HISS run on Au2Ga2S3Se in C2, constrained to the Ag2Ga2S3Se lattice (remark: without LO-TO splitting) finished: highest-frequency Γ mode without LO–TO splitting = 365 cm^-1
HSE06 run on Ga4BAs5 in I-4m2 finished: cell length a = 3.868 Å, c-axis lattice parameter = 27.93 Å, density ρ = 5.281 g/cc, average nearest-neighbour interatomic distance = 2.367 Å
N12 run on KNa4CuO2Se in P4/mmm finished: Debye temperature Θ_D from the average sound velocity = 310.1 K
optB88-vdW run on Ni2PtPd in P4/mmm finished: electronic density of states near the Fermi level (within about 0.2 eV) = 1.619 states/eV per atom, mean magnitude of the group velocity on the Fermi surface = 2.562 10⁵ m/s, spin polarization around the Fermi energy = -59.97 %, maximum local spin moment = 0.729 μB
PBEsol on HSE06 bands with spin–orbit coupling run on wurtzite BP, uniaxial [11-20] strain of +0.8% (remark: doubtful) finished: mean mobility of electrons over crystal directions at room temperature = 2627 cm²/(V s), longitudinal electron mobility (parallel to stress, 300 K) = 2269 cm²/(V s), electron mobility μ_e at room temperature averaged over directions normal to the stress axis = 2806 cm²/(V s), isotropically averaged hole mobility (T = 300 K) = 2970 cm²/(V s), μ_p (∥ stress, 300 K) = 2046 cm²/(V s), μ_p (⊥ stress, avg., 300 K) = 3431 cm²/(V s); vs experiment: unstrained BP (F-43m): hole mobility 70 cm²/(V s) (300 K); unstrained BP (zincblende, F-43m): electron mobility 120 cm²/(V s)
HISS run on CrB-type VB (remark: without LO-TO splitting) finished: highest-frequency Γ mode without LO–TO splitting = 811 cm^-1
HSEsol run on Ta4CuAg3Al4 in P2/m finished: electronic density of states near the Fermi level (within about 0.4 eV) = 0.387 states/eV per atom, E_mix (ref. TaCuAl and TaAgAl, both Imma) = 3.560 meV per atom
HSE12 run on HfZr3Ti2N6 in P-3m1 finished: V/N = 10.9 Å³ per atom
HSEsol run on GaAl2N3 in Immm finished: calculated minimum direct energy gap = 4.202 eV; vs experiment: GaAl2N3 (alloy, P63mc): band gap 4.87 eV (film, optical transmittance and reflectance)
PBEsol run on ZnCdGa4O8 in C2/m, shear strain of +3.6% between the [001] and [010] directions (remark: without LO-TO splitting) finished: highest-frequency Γ mode without LO–TO splitting = 676 cm^-1
HSE06 run on CsLiGeF6 in P312, +3% biaxial strain in the (0001) plane, other dimensions held finished: average nearest-neighbour interatomic distance = 1.983 Å, shortest F–neighbor distance in the first coordination shell = 1.810 Å, longest center-to-vertex distance in the F coordination polyhedron = 1.810 Å
PBEsol run on In2Al3P4As in R3m finished: calculated minimum direct energy gap = 0.973 eV
PBEsol run on BaIr2Co in R3m finished: electronic density of states near the Fermi level (within about 0.2 eV) = 0.907 states/eV per atom, mean magnitude of the group velocity on the Fermi surface = 2.691 10⁵ m/s, spin polarization around the Fermi energy = -9.47 %, polycrystalline shear modulus in the Voigt-Reuss-Hill approximation = 43.17 GPa, E_Hill = 113.9 GPa, elastic constant C11 = 290.7 GPa
PBEsol run on Y2SbSe in P4/mmm finished: Debye temperature Θ_D from the average sound velocity = 297.1 K
PBEsol+DMFT run on VRu2Si in Fm-3m, under 5 GPa (remark: not the ground state) finished: calculated VBM–CBM gap = 0.00 eV
LDA run on Ti2Co in I4/mcm, constrained to the Zr2Co lattice finished: electronic density of states near the Fermi level (within about 0.2 eV) = 1.430 states/eV per atom
HSE06 run on Sc2Ni2Si in Immm finished: E_f = -0.75 eV per atom
PBE0 run on KLuO2 in P6_3/mmc (remark: without LO-TO splitting) finished: highest-frequency Γ mode without LO–TO splitting = 509 cm^-1
HSE06 run on NbTaMo4 in Cmm2 finished: V/N = 16.1 Å³ per atom
AM05 run on Mg6La4AgAu in Fmm2 finished: E_f = -0.19 eV per atom
r2SCAN run on In3GaS3Se3 in R3, -3% biaxial strain in the (0001) plane, other dimensions held finished: calculated VBM–CBM gap = 0.30 eV
r2SCAN run on MgZnSSe in R3m, +1.5% biaxial strain in the (10-10) plane finished: cell length a = 3.978 Å, c-axis lattice parameter = 39.97 Å, density ρ = 3.602 g/cc, average nearest-neighbour interatomic distance = 2.429 Å, shortest Se–neighbor distance in the first coordination shell = 2.461 Å, longest center-to-vertex distance in the Se coordination polyhedron = 2.607 Å
rVV10 run on HgSbS3 in Cmc2_1 finished: lowest optical phonon frequency at Γ (imaginary shown as negative) = -42.89 cm^-1
BEEF-vdW run on KBrF2 in P6_3/mmc finished: calculated minimum direct energy gap = 2.461 eV